Computed values

According to DFT (PBEsol), SnAuNaSe2 (P2/c) has a ΔH_f of -0.47 eV/atom.

According to rVV10, MoReS3Te (P3m1) (at 6 GPa) has a density of states within about 0.2 eV of the Fermi energy of 0.361 states/eV per atom.

At the DFT (PBEsol) level, Ir2Nb (I4/mmm) shows a ΔH_f of -0.14 eV/atom.

At the rVV10 level, TeS2 (C2) (+2.25% shear strain between [001] and [010]) (remark: doubtful: it relaxed to a cell whose proportions differ from the given one's by over 8%) shows a lowest Γ-point phonon frequency excluding acoustic modes (imaginary reported as negative) of 132.9 cm-1.

At the DFT (PBEsol) level, Al5PAs4 (R3m) shows a transverse elastic wave velocity in the polycrystal of 3.432 km/s and a Debye temperature from elastic wave velocities of 403.7 K.

According to SCAN, AlHf4AsN2 (P-6m2) has an average volume per atom of 15.2 Å³ per atom.

At the BLYP level, Pt4Fe (I4/m) shows a density of states within about 0.2 eV of the Fermi energy of 1.291 states/eV per atom, a spin polarization around the Fermi energy of -18.30 % and a largest atomic spin magnetic moment of 3.158 Bohr magnetons.

At the DFT (PBEsol) level, Sc4B2SbTe (P-6m2) shows a lowest Γ-point phonon frequency excluding acoustic modes (imaginary reported as negative) of 63.06 cm-1.

According to DFT (PBEsol), LiSb3O4Cl2 (Amm2) (+3% biaxial strain in the (100) plane) (remark: without LO-TO splitting) has a highest Γ-point phonon frequency of 556 cm-1.

At the MACE-MPA-0 (machine-learned potential) level, ZnAu2SiS4 (I-4) (remark: without LO-TO splitting) shows a highest Γ-point phonon frequency of 417 cm-1.

According to revTPSS, AlIn5P6 (P-4m2) (remark: doubtful: it includes the strain energy of another functional's geometry) has a ΔH_f of -0.22 eV/atom.

In the lab, SrTiP2O8 (C2/c) shows a volume of 12.90 Å³/atom (293 K, diffraction). According to mBEEF, SrTiP2O8 (C2/m) has an average volume per atom of 13.2 Å³ per atom.

At the DFT (r2SCAN) level, CN (Pnnm) (-0.5% uniaxial strain along [010]) shows an average volume per atom of 6.1 Å³ per atom.

According to DFT (r2SCAN), In2AlSe2S2 (C2/m) has a lattice constant a of 12.27 Å, a b-axis length of 3.747 Å, a c-axis lattice parameter of 6.845 Å, a mass density of 5.130 g/cm^3, an average nearest-neighbor distance ⟨d_NN⟩ of 2.595 Å and a cell angle beta (conventional cell) of 100.1 °.

According to DFT-LDA, InPd4Lu (F-43m) has a density of states within about 0.2 eV of the Fermi energy of 0.536 states/eV per atom.

At the DFT-LDA level, VPd (Pm-3m) shows a calculated band gap of 0.00 eV.